Computed values

AgCo4MnTe7Se in No. 160 was studied in r²SCAN, where its volume per atom equals 22.9 Å3/atom. Experiment gives bulk PtAl (cubic chiral B20 (FeSi type), P213) a band gap of 0 eV (metallic, no gap). The (001) surface plane of B20 PtAl (thickness t = 9.7 Å) was studied in vdW-DF2, where its calculated band-gap energy equals 0.00 eV. The (11-20) surface plane of LaTlSSe in No. 160 (thickness t = 4.3 Å) was studied in N12-SX, where its E_vac − E_CBM equals 1.95 eV. LaPdGe2 in Cmcm was studied in PBEsol, where its volume per atom equals 20.6 Å3/atom. Within rev-vdW-DF2, ordered MoS0.75Te1.25 in No. 8 (remark: doubtful: the gap is so narrow that the bands may be inverted) is found to have a hole conductivity effective mass (directional harmonic mean) of 1.334 mₑ. Within r²SCAN, a neutral Hg antisite on the S site (site 1 of 4) in Cd6HgS4Se3 in No. 160 (42-atom supercell, referenced to the pure elements) (remark: doubtful) is found to have an E_f of 3.70 eV. Within PBEsol, the (001) surface of VTaO4 in P21/c (7.5 Å film) is found to have a total magnetic moment per atom of 0.33 μB/atom. Au replacing Mg in Mg6SiO8 in No. 225 (1 of 12 replaced) was studied in r²SCAN, where its doped-site bond distance d_avg, averaged over the 6 nearest neighbours equals 2.249 Å and its relative change in volume per atom equals 4.663 %. Within PBEsol, MnVFe16Pd6 in Fmmm (remark: doubtful: the cell and its end members may not have kept one structure) is found to have a MnFe8Pd3–VFe8Pd3 mixing energy (Pmmm endmembers as reference) of 7.335 meV/atom. Within PET-OMat-S (machine-learned potential), the La-Co-Al compound LaCoAl in No. 57 is found to have a volume per atom of 20.0 Å3/atom. Within HSE06, a neutral missing O atom (site 3 of 4) in monazite-type calcium sulfate in No. 14 (24-atom simulation cell) is found to have a mean outward relaxation of the nearest neighbours around the defect of -0.260 Å and a maximum displacement of a host atom from its unrelaxed position of 0.337 Å. Within r²SCAN, a neutral missing Zn atom (site 4 of 4) in Ta-Mo-Zn compound Ta3MoZn8 in No. 156 (36-atom supercell, referenced to the pure elements) is found to have an E_f of 1.95 eV. Within r²SCAN, the (11-20) surface plane of Pd-In compound Pd2In3 in No. 164 (thickness t = 9.1 Å) is found to have a mean nearest-neighbour distance of 2.733 Å, a z_max − z_min of the slab's atomic positions of 7.155 Å and a minimum interatomic distance of 2.697 Å. When Ag2CdGeS4 (Pna21) is measured, the band gap is 2.32 eV (UV/vis/NIR diffuse reflectance). Within HSE06, Ag2CdGeS4 in No. 33 is found to have a calculated largest Eg near the Fermi energy of 2.024 eV and a calculated occupied-unoccupied gap of 2.024 eV. Within HSE06+D3, C2NH8Br in No. 11 is found to have a length of lattice vector a of 4.512 Å, a cell parameter along the b axis of 6.129 Å and a c-axis lattice parameter of 8.323 Å. Within HSE12s, the Sc-Pd-Au compound Sc2Pd5Au5 in No. 12 is found to have an average DOS within approximately ±0.4 eV of the Fermi level of 0.248 states/eV per atom. Within MACE-MPA-0 (machine-learned potential), Pt substituting for Cu (site 1 of 3) in AuCu6Sn5 in P-6m2 (1 in 18) is found to have a substitution energy E_sub of -1.27 eV. Within rev-vdW-DF2, the (001) surface plane of Nb-Mo-Ru compound Nb6Mo5Ru in No. 71 (thickness t = 6.8 Å) is found to have an average DOS within approximately ±0.2 eV of the Fermi level of 1.265 states/eV per atom. Within HSE06, low-temperature triclinic iridium ditelluride is found to have an average DOS within approximately ±0.4 eV of the Fermi level of 0.311 states/eV per atom. Zn replacing Cu in Pt-Cu-Al compound Pt3Cu2Al10 in No. 139 (1 of 4 replaced) was studied in r²SCAN, where its average DOS within approximately ±0.4 eV of the Fermi level equals 0.345 states/eV per atom. Within EAM (force field), the Co-Pt-Ni compound CoPt3Ni2 in No. 65 is found to have a volume per atom of 12.7 Å3/atom. Within PBEsol, the (110) surface plane of Ti-Ta-Nb-Rh compound TiTaNbRh in No. 99 (thickness t = 9.0 Å) is found to have a WF of 4.37 eV. Within r2SCAN+D3(BJ), a neutral Ta antisite on the Zr site in Hf2Zr2TaSe10 (hafnium zirconium tantalum selenide) in No. 164 (45-atom simulation cell) is found to have an average DOS within approximately ±0.4 eV of the Fermi level of 0.276 states/eV per atom. Within LDA, a neutral missing Al atom (site 6 of 6) in InAl6Sb7 (indium aluminum antimonide) in No. 160 (42-atom simulation cell) (remark: doubtful: the moment doesn't fit the electron count, so bands are partly filled on this k-mesh) is found to have a net μ_spin per cell of 0.785 Bohr magnetons and a highest spin magnetic moment among all atomic sites of 0.208 Bohr magnetons.